| Compound | Space group | System | Method | Remark | Result | expt. |
|---|---|---|---|---|---|---|
| BiPF10 | P-1 | +1% biaxial strain in the (010) plane | PBE+D3(BJ) | - | atomic volume 15.3 Å³/atom | - |
| cubic iron oxide (FeO) | Fm-3m, no. 225 | biaxial ε∥ = -1%, (001) plane | SevenNet-0 (machine-learned potential) | - | atomic volume 10.6 Å³/atom | unstrained FeO (Fm-3m): volume = 10.12 Å³/atom (298 K, diffraction) |
| ZrSiC2 | P3m1 | - | r²SCAN | - | reciprocal of the direction-averaged inverse hole effective mass 0.820 mₑ | - |
| tetragonal W-Ta compound W7Ta | P-4m2, no. 115 | - | PBE | - | atomic volume 16.5 Å³/atom | - |
| rock-salt SnTe | Fm-3m, no. 225 | - | PBE | - | atomic volume 32.7 Å³/atom | volume = 31.55 Å³/atom (diffraction) |
| BiSbSeTe2 | - | nanosheet | PET-OMat-S (machine-learned potential) | without LO-TO splitting | highest phonon wavenumber at q = 0 (without LO–TO splitting) 175 cm-1 | - |
| orthorhombic barium rubidium iron arsenide (BaRbFe4As4) | Cmmm, no. 65 | ferromagnetic configuration | r²SCAN | - | Fermi-level density of states 0.604 states/eV per atom; spin polarization ratio near the Fermi energy 17.41 %; largest local magnetic moment (spin contribution) 2.252 Bohr magnetons | - |
| tetragonal Ni-Ag-Sn compound Ni3Ag3Sn2 | P4mm, no. 99 | - | MACE-MPA-0 (machine-learned potential) | - | atomic volume 16.2 Å³/atom | - |
| cubic Co5SbAs | Fd-3m, no. 227 | - | PBE | - | a-axis lattice constant 11.43 Å | - |
| Al4P3As | Amm2 | - | PET-OMat-S (machine-learned potential) | - | polycrystalline shear modulus in the Voigt-Reuss-Hill approximation 44.74 GPa; E_VRH 112.9 GPa | - |
| tetragonal tantalum tungsten sulfide (TaWS8) | P422, no. 89 | - | PET-OMat-S (machine-learned potential) | - | lowest zone-center optical phonon frequency (negative if imaginary) -128.8 cm-1 | - |
| tetragonal Ti-Ta-Al compound TiTaAl6 | P4/mmm, no. 123 | +1% (001) biaxial strain, out-of-plane dimension fixed | PBE | - | density of states within about 0.2 eV of the Fermi energy 0.296 states/eV per atom; strain energy 2.879 meV per atom; average in-plane stress (tensile positive) 2.973 GPa | - |
| cubic Au-Bi compound Au2Bi | Fd-3m, no. 227 | - | revPBE | - | calculated Eg 0.00 eV | band gap = 0 eV (a metal, no gap) |
| rhombohedral Zr4S7Se | R3m, no. 160 | - | r²SCAN | doubtful: it includes the strain energy of another functional's geometry | enthalpy of formation -1.77 eV atom⁻¹ | - |
| monoclinic SnGe10Si | Pm, no. 6 | +1.5% [001]/[010] shear strain | LDA | - | density of states within about 0.4 eV of the Fermi energy 0.058 states/eV per atom; strain energy 0.683 meV per atom; shearing stress (τ) 0.638 GPa | - |
| orthorhombic tantalum boride (Ta5B6) | Cmmm, no. 65 | - | r2SCAN+rVV10+SOC | doubtful: it includes the strain energy of another functional's geometry | enthalpy of formation -0.86 eV atom⁻¹ | - |
| LiCoOSe | R3m | at 6 GPa | PBE+U | - | electron band mass 2.19 mₑ | - |
| orthorhombic lead tin titanium oxide (Pb2SnTiO6) | Amm2, no. 38 | - | PBE+U | - | electron band mass 0.51 mₑ | - |
| trigonal hafnium molybdenum nitride (HfMoN) | P3m1, no. 156 | - | PBEsol | - | resistivity–mean free path product in the basal plane 14.23 10⁻¹⁶ Ω m²; ρ0 × λ (∥ c) 14.47 10⁻¹⁶ Ω m² | - |
| rhombohedral Sn2SSe | R-3m, no. 166 | - | PBE | - | enthalpy of formation -0.42 eV atom⁻¹ | - |
| LuMnGe | Pnma | - | PBE | - | largest local magnetic moment (spin contribution) 3.080 Bohr magnetons | - |
| rhombohedral Co-Cu compound CoCu4 | R-3m, no. 166 | - | PET-OMat-S (machine-learned potential) | - | lowest zone-center optical phonon frequency (negative if imaginary) 67.88 cm-1 | - |
| HfZrTiN3 | P3m1 | - | PW91 | - | density of states within about 0.2 eV of the Fermi energy 0.340 states/eV per atom | - |
| 1T-PtS2 | P-3m1, no. 164 | -3.6% (0001) biaxial strain, out-of-plane dimension fixed | GFN1-xTB (tight binding) | - | strain energy 34.73 meV per atom; average in-plane stress (tensile positive) -10.72 GPa | - |
| B2Te5 | I4/m | - | PBE | - | electron band mass 0.41 mₑ | - |
| orthorhombic HfSiO4 | Pmc21, no. 26 | - | HSE06@PBE | - | calculated Eg 6.46 eV | HfSiO4 (amorphous): band gap = 6.0 eV |
| monoclinic magnesium zinc oxide (Mg3Zn2O5) | C2/m, no. 12 | ε_[001] = -1.5%, uniaxial | rigid-ion Morse (force field) | - | strain energy 1.805 meV per atom; tension-positive uniaxial stress -4.101 GPa | - |
| tetragonal SnSiO4 | P-421m, no. 113 | at the lattice parameters of SnGeO4 | r²SCAN | - | elastic stiffness c13 115.3 GPa; elastic stiffness c33 442.8 GPa; elastic stiffness c44 77.04 GPa; Poisson's ratio from the Hill-averaged bulk and shear moduli 0.230; longitudinal sound velocity vl (polycrystalline) 7.199 km/s; transverse sound velocity vt of the polycrystalline aggregate 4.263 km/s | - |
| trigonal Te | - | - | r²SCAN | - | reciprocal of the direction-averaged inverse hole effective mass 0.273 mₑ | hole mass = 0.19 m_e (density-of-states) |
| orthorhombic GaB7N4P4 | Pmm2, no. 25 | - | rev-vdW-DF2 | - | atomic volume 12.7 Å³/atom | - |
| cubic perovskite SrHfO3 | - | - | PBEsol | - | atomic volume 13.8 Å³/atom | - |
| cementite (Fe3C) | Pnma | +1% uniaxial strain along [001] | RPBE | - | magnetization M 1.45 Bohr magnetons per atom | unstrained Fe3C (cementite, Pnma): saturation moment per atom = 1.2 μB (291 K, average per Fe atom at 18 C) |